GeS<sub>2</sub> (Cc) was studied in r²SCAN+rVV10, where its V/N equals 24.6 Å³ per atom. Experiment gives GeS2 (I-42d) a volume of 22.88 Å³/atom (diffraction). Within r²SCAN+rVV10, Pt<sub>3</sub>P<sub>7</sub> (R-3) is found to have a V/N of 17.6 Å³ per atom. Within r²SCAN, Cm (P6<sub>3</sub>/mmc) is found to have a V/N of 31.4 Å³ per atom. Within r²SCAN, FeO<sub>2</sub> (Pbcn) is found to have a V/N of 9.3 Å³ per atom. Experimentally, FeO2 (P1) has a volume of 14.21 Å³/atom (diffraction). α-Nb<sub>2</sub>CuO<sub>6</sub> was studied in r²SCAN, where its V/N equals 11.4 Å³ per atom. When Nb2CuO6 (P21/c) is measured, the volume is 11.35 Å³/atom (diffraction). Within r²SCAN, MnGeO4 (P2/c) is found to have a V/N of 9.1 Å³ per atom. Within r²SCAN, Nb<sub>3</sub>InO<sub>6</sub> (Pnma) is found to have a V/N of 11.8 Å³ per atom. ThPH (P6<sub>3</sub>/mmc) was studied in DFT-LDA, where its V/N equals 16.6 Å³ per atom.